First-principles data

1. TaNbS4 in C2/m: r²SCAN+D3(BJ) density of states N(E) averaged over approximately E_F ± 0.4 eV 0.603 states/eV per atom, ΔH_mix relative to TaS2 (P63/mmc) and NbS2 (P63/mmc) -4.135 meV atom⁻¹
2. La4Cu2O in I4/mmm, F_O, 1 in every 5 substituted: PBEsol density of states N(E) averaged over approximately E_F ± 0.4 eV 0.817 states/eV per atom
3. alpha-YSF, (100) facet, 14.9 Å thick layer: HSE06 γ_surf 0.7 J/m^2
4. Sr2P2O7 in C2/m: r2SCAN mean atomic volume 15 A^3/atom [observed: Sr2P2O7 (Pna21): volume 14.42 Å³/atom (diffraction)]
5. ZrNb3Ta2Au4 in Amm2: PBEsol bulk modulus K 189 GPa
6. Mg3TiNi4 in P4/mmm, Ag substituting for Ni (9-fold site), 1 in 16: r²SCAN+rVV10 density of states N(E) averaged over approximately E_F ± 0.4 eV 0.589 states/eV per atom
7. In2Al5P5As2 in R3m, neutral P interstitial, 42-atom cell, from the pure elements: optB88-vdW (remark: doubtful: it includes the strain energy of another functional's geometry) E_f 3.0 eV
8. Na2Li2CaBi2 in R-3m, (11-20) facet, 7.4 Å thick layer: HSE06 mean distance to the closest neighbouring atom 2.985 angstrom, film thickness (nucleus to nucleus) 5.517 angstrom, shortest interatomic distance 2.792 angstrom
9. Sn7Ge6Si3 in Pm, neutral V_Ge (site 4 of 6), pure-element reservoirs, 32-atom supercell: HSE06 (remark: doubtful: it includes the strain energy of another functional's geometry) E_f 1.3 eV
10. La2Au4Ag3, (001) surface slab, ~7 Å thick, indexed on the ordered crystal's axes, outermost Au replaced by Zn: LDA density of states N(E) averaged over approximately E_F ± 0.2 eV 0.828 states/eV per atom
11. TaMoS4 in Pmma, two-dimensional structure, 3 layers thick: vdW-DF-cx computed E_gap 0.0 eV
12. MgTl2CoF6 in Fm-3m, Fe substituting for Co, 1 in 4: PBEsol+DMFT largest persistent d-electron local moment in the paramagnet 3.909 μ_B, largest instantaneous d-shell magnetic moment 3.920 μ_B
13. Co2Al5 in P63/mmc, As_Co (12-fold site), 1 in every 8 substituted: LDA density of states N(E) averaged over approximately E_F ± 0.4 eV 0.315 states/eV per atom
14. Ti3Si in Pm-3n: r2SCAN density of states N(E) averaged over approximately E_F ± 0.4 eV 1.348 states/eV per atom
15. Nb5MoC3N3 in P3m1, neutral V_N (site 3 of 3), pure-element reservoirs, 48-atom supercell: HSE06 (remark: doubtful: it includes the strain energy of another functional's geometry) E_f 2.3 eV
16. Zr2O in P42/mnm, (001) facet, 4.9 Å thick layer: r²SCAN+D3(BJ)-ATM γ_surf 2.0 J/m^2
17. GaAl4B3P8 in Cm, neutral V_Al (site 3 of 3), 32-atom supercell: PBEsol (remark: doubtful: the cell, or its vacuum, may be too small for this result) total spin moment per cell 0.413 μ_B, highest spin magnetic moment among all atomic sites 0.086 μ_B
18. TiV4Pt5 in P4/mmm, (110) facet, 5.7 Å thick layer: r2SCAN highest spin magnetic moment among all atomic sites 2.304 μ_B
19. PdNiCu4 in P4/mmm, (101) facet, 10.2 Å thick layer: PBEsol density of states N(E) averaged over approximately E_F ± 0.2 eV 0.615 states/eV per atom
20. Sr3Cu2O5 in Immm, N_O (site 2 of 3), 1 in every 25 substituted: LDA (remark: doubtful: it includes the strain energy of another functional's geometry) substitution energy 4.5 eV
21. Sc5Pd4Si6 in C2/m: r2SCAN a-axis length 13.80 angstrom, length of lattice vector b 9.467 angstrom, unit-cell parameter c 3.982 angstrom
22. SrPt2GaGe in P4/nmm, (100) facet, 8.6 Å thick layer: PBEsol computed E_gap 0.0 eV
23. GeSeTe in P3m1, two-dimensional structure, 3 layers thick: rev-vdW-DF2 (remark: doubtful) vacuum work function 5.3 eV
24. AlAs, Fe_Al, 1 in every 27 substituted: PBEsol+SOC total spin moment per cell 4.955 μ_B, highest spin magnetic moment among all atomic sites 3.388 μ_B, maximum absolute site-resolved orbital moment m_orb 0.083 μ_B
25. Al2C in P-3m1: r2SCAN density of states N(E) averaged over approximately E_F ± 0.2 eV 0.137 states/eV per atom
26. Mg2BN2Br in C2/c, (001) facet, 12.2 Å thick layer: TASK CBM depth below vacuum 0.8 eV
27. LiSnBr3, neutral Sn vacancy in a sheet, 20-atom cell: HSE03 (remark: doubtful) ionization potential 6.7 eV
28. InGa3BP5 in R3m, (11-20) surface, 3.8 Å film: HSE06 γ_surf 0.4 J/m^2
29. orthorhombic MgGeN2 in Pna21, Be_Ge, 1 in every 8 substituted: PBEsol substitution energy 3.0 eV
30. YScIr6B in F-43m: HSE06 computed E_gap 0.0 eV
31. VS in P-6m2, neutral Vac_V, in the sulfur-rich limit, using a cell of 36 atoms: HSE06 (remark: doubtful: it includes the strain energy of another functional's geometry) E_f -1.3 eV
32. α-quartz GeO2 in P3121, (10-11) surface, 6.9 Å film: MACE-MPA-0 (machine-learned potential) γ_surf 1.1 J/m^2